First-principles data

According to r²SCAN+D3(BJ)-ATM, pyrite PtN$_{2}$ (+2.4% (001) biaxial strain) has a static k value of 22.8.
According to HSE12, InGa$_{2}$P$_{2}$As (I-4m2) (at 0.5 GPa) has a calculated band-gap energy of 1.92 eV.
According to PET-MAD-S 1.6 (machine-learned potential), CaZn$_{3}$O$_{4}$ (R3m) has a cell volume per atom of 13.1 A^3/atom.
According to PBEsol+SOC, Hg$_{3}$Se$_{2}$Te (C2) (remark: doubtful: the gap is so narrow that the bands may be inverted) has an effective mass of electrons of 0.45 m0.
According to HSE06, YWN$_{3}$ (R3c) (ε = -3% along [11-20], all other strain components zero) has a calculated band-gap energy of 2.47 eV.
At the rigid-ion Morse (force field) level, 3R-CuAlO$_{2}$ (-3% (11-20) biaxial strain) shows a cell volume per atom of 9.4 A^3/atom. Experiment gives unstrained CuAlO2 (R-3m) a volume of 10.04 Å³/atom (diffraction).
At the HSE06 level, Lu$_{2}$In$_{2}$GaN$_{5}$ (R-3m) shows a calculated direct band gap of 2.403 eV.
At the r²SCAN-L level, Ga$_{2}$AlP$_{2}$As (I-4m2) ((001)-plane biaxial strain: -2.25%, cell clamped out of plane) shows an E$_{strain}$ of 15.08 meV atom⁻¹ and a mean in-plane stress σ$_{∥}$ (positive = tensile) of -4.530 GPa.
At the r²SCAN+rVV10 level, W2MoGeC4 (P3m1) (on the lattice of W2MoSiC4) shows a density of states within about 0.2 eV of the Fermi energy of 0.449 states/eV per atom.
According to SevenNet-0 (machine-learned potential), RuNi$_{2}$Al$_{2}$Ge (I4/mmm) has a max. Γ phonon freq. (computed cell) of 326.0 cm^-1.
At the PBEsol level, Ga$_{2}$Sb$_{2}$TeS$_{3}$Se$_{2}$ (P1) shows a ΔE$_{f}$ of -0.32 eV per atom.
According to HSE06, RbTlPb2Cl6 (R3) has a lowest optical phonon frequency at Γ (imaginary shown as negative) of 36.59 cm^-1.